First-principles data

Within LDA, ordered Sn0.5Ge0.5Se [#26] is found to have a mean atomic volume of 23.7 Å³ per atom. Within LDA, Ti3NbAl2C2 [#156] is found to have a mean atomic volume of 13.4 Å³ per atom. Within PBE, RbAu3S2 [#12] (remark: doubtful) is found to have a hole conductivity effective mass (directional harmonic mean) of 1.492 m0. HfZr2CN2 [#156] (at 6 GPa) was studied in TPSS, where its N(EF) equals 0.304 states/eV per atom. CuNi2O3 [#139] was studied in PBE, where its net magnetic moment μ equals 0.55 μB/atom. InGaNAs [R3m] (+2.4% biaxial strain in the (0001) plane) was studied in r2SCAN, where its N(E) within ~0.2 eV of EF equals 0.191 states/eV per atom, its energy relative to the unstrained structure equals 8.530 meV atom⁻¹ and its average in-plane stress (tensile positive) equals 2.921 GPa. Within PBE+D3(BJ), Be2SbI [#156] is found to have a B0 of 28 GPa. Within MACE-MPA-0 (machine-learned potential), RuFeNiAl [#216] (+1.6% strain along [111], no Poisson relaxation) is found to have an energy relative to the unstrained structure of 3.432 meV atom⁻¹ and a uniaxial tensile stress (negative in compression) of 5.253 GPa. SrMg4Al [#187] was studied in LDA (remark: doubtful), where its N(E) within ~0.4 eV of EF equals 0.428 states/eV per atom. Within r2SCAN, LiPt4Au2Cd [Pmmm] (+1.2% biaxial strain in the (001) plane) is found to have a computed E_gap of 0.00 eV. KO3Cl [#160] (fixed KO3Br cell) was studied in PBE (remark: doubtful), where its hole conductivity effective mass (directional harmonic mean) equals 5.208 m0. Within PBEsol, FeCo3Ni3Ge [P4mm] (-3.6% uniaxial strain along [100], other dimensions held) is found to have a computed E_gap of 0.00 eV. Hf5ZrN6 [#12] was studied in PET-OMAD-S (machine-learned potential), where its polycrystalline shear modulus in the Voigt-Reuss-Hill approximation equals 153.0 GPa, its VRH Young's modulus equals 383.9 GPa, its Poisson's ratio (Voigt–Reuss–Hill average) equals 0.254, its polycrystalline longitudinal sound velocity equals 5.996 km/s, its speed of sound (shear waves, polycrystal) equals 3.441 km/s and its Debye temperature ΘD from the average sound velocity equals 505.1 K. Within LDA, hafnium germanate [#65] (-1% (001) biaxial strain) is found to have a lowest optical-branch frequency at the BZ center (negative for an imaginary mode) of 111.7 cm^-1, an average ε∞ of 4.625 and a long-wavelength refractive index n∞ averaged over polarisation directions of 2.151. Pb3SnTi2O9 [#99] was studied in SevenNet-l3i5 (machine-learned potential), where its mean atomic volume equals 14.5 Å³ per atom. As [Pm-3m] was studied in LDA, where its mean atomic volume equals 19.8 Å³ per atom. Measurements on As (R-3m) find a volume of 21.33 Å³/atom (78 K, diffraction).